DFT results

When C28H16S2 [P2_1/c] (pressure: 3 GPa) is calculated with r2SCAN+D3(BJ), the cell length a is 11.90 Å, the lattice constant b is 4.464 Å, the c is 15.73 Å, the ρ_calc is 1.743 g/cc, the average nearest-neighbour interatomic distance is 1.189 Å and the shortest S nearest-neighbour distance is 1.735 Å. Measurements on C28H16S2 (P21/c) find a = 12.339, b = 4.748, c = 16.949 Å (single crystal, 113 K, single-crystal X-ray diffraction, on the paper's own axes).

We ran DFT-LDA on Ti4NiAg [P4/mmm] (-2% biaxial strain in the (110) plane) and found that its density of states N(E) averaged over approximately EF ± 0.2 eV is 0.664 states/eV per atom.

We ran r2SCAN meta-GGA on Au4MnTe4 [I-42m] and found that its magnetic moment is 0.5 μ_B/atom.

When MgScAlHfO6 [R3] is calculated with DD-r2SCANH, the calculated min. direct gap is 7.600 eV.

We ran DFT (PBEsol) on rock-salt SnS [Fm-3m] and found that its aggregate compressional wave velocity VP is 4.390 km/s, its polycrystalline shear wave velocity is 2.433 km/s and its θD from the mean sound velocity is 280.9 K. In experiments on SnS (Pnma), the longitudinal speed of sound is 3715 m/s, or 3.715 km/s (ultrasonic pulse echo) and the transverse speed of sound is 1701 m/s (ultrasonic pulse echo). In experiments on SnS (phase not stated), the Debye temperature is 270 K (80 K).

We ran HSE06 hybrid DFT on Ba6Ni5O15 [R32] and found that its calculated band-gap energy is 2.4 eV.

We ran r2SCAN meta-GGA on WCu3 [Fm-3m] ((001) biaxial strain, ε = -2.4%) and found that its volume is 13 Å³/atom.

When IrRh6Cd [P4/mmm] (on the lattice of IrRh6Zn) is calculated with HSE06 hybrid DFT, the modulus of rigidity (Hill average) is 163.7 GPa, the Young's modulus (Voigt–Reuss–Hill average) is 419.3 GPa, the second-order elastic constant C11 is 497.8 GPa, the second-order elastic constant C12 is 230.5 GPa, the second-order elastic constant C13 is 237.7 GPa and the second-order elastic constant C33 is 464.6 GPa.

We ran DFT-LDA on BaVSbO6 [P312] and found that its CBM effective mass is 0.88 m₀.

When CoAg2Cu2 [I4/mmm] is calculated with DFT (PBEsol), the B0 is 151 GPa.

We ran DFT-LDA on MgAl2Se2S2 [C2] and found that its volume is 22 Å³/atom.

When Ag7Bi3 [C2/m] is calculated with DFT (PBEsol), the density of states N(E) averaged over approximately EF ± 0.2 eV is 0.338 states/eV per atom, the modulus of rigidity (Hill average) is 15.80 GPa, the Young's modulus (Voigt–Reuss–Hill average) is 44.64 GPa, the Poisson's ratio (Hill) is 0.413, the aggregate compressional wave velocity VP is 3.079 km/s and the polycrystalline shear wave velocity is 1.186 km/s.

When Pd2Pt4Ge3 [Amm2] (+2% [010] uniaxial strain) is calculated with r2SCAN meta-GGA, the cell length a is 3.569 Å, the lattice constant b is 11.88 Å, the c is 6.551 Å, the ρ_calc is 14.48 g/cc, the average nearest-neighbour interatomic distance is 2.496 Å and the shortest Ge nearest-neighbour distance is 2.437 Å.

We ran r2SCAN meta-GGA on Fe7Ni3 [C2/m] (+1% [001] uniaxial strain) and found that its density of states N(E) averaged over approximately EF ± 0.2 eV is 0.739 states/eV per atom, its spin polarisation near the Fermi level is -66.47 % and its largest atomic spin magnetic moment is 2.802 Bohr magnetons.

When Mo2SSe3 [Pmm2] is calculated with DFT-LDA (remark: doubtful: it includes the strain energy of another functional's geometry), the E_form is -0.8 eV per atom.

We ran r2SCAN+rVV10 on Ca5Pb4Al [P4/mmm] (pressure: 1 GPa) and found that its calculated band-gap energy is 0.0 eV.

We ran WC on double perovskite Ba2CaReO6 [I4/m] (remark: doubtful: it includes the strain energy of another functional's geometry) and found that its E_form is -2.6 eV per atom.

When HgMg3S2Te2 [R3m] is calculated with HSE06 hybrid DFT, the calculated band-gap energy is 1.0 eV.

When rocksalt barium monoxide [Fm-3m] is calculated with r2SCAN0, the calculated band-gap energy is 4.2 eV. When it is measured, the band gap is 4.2 eV (single crystal).

When Ca2MnO3 [Immm] (+3.6% [010] uniaxial strain) is calculated with DD-r2SCANH, the largest atomic spin magnetic moment is 4.585 Bohr magnetons.

We ran PET-OMat-S (machine-learned potential) on ZrTiFe2Ir2In2 [P-4m2] and found that its E_form is -0.3 eV per atom.

When TiRu2MoN4 [P-3m1] (pressure: 12 GPa) is calculated with DFT (PBEsol), the density of states N(E) averaged over approximately EF ± 0.2 eV is 0.736 states/eV per atom.

When Zr2PdNi3In2 [P-4m2] is calculated with DFT (PBEsol), the density of states N(E) averaged over approximately EF ± 0.2 eV is 0.747 states/eV per atom, the modulus of rigidity (Hill average) is 51.47 GPa, the Young's modulus (Voigt–Reuss–Hill average) is 139.2 GPa, the second-order elastic constant C11 is 236.9 GPa, the second-order elastic constant C12 is 95.96 GPa and the second-order elastic constant C13 is 136.2 GPa.

We ran r2SCAN meta-GGA on HfWSe4 [P2/m] ((001) biaxial strain, ε = +0.75%) and found that its density of states N(E) averaged over approximately EF ± 0.2 eV is 0.541 states/eV per atom.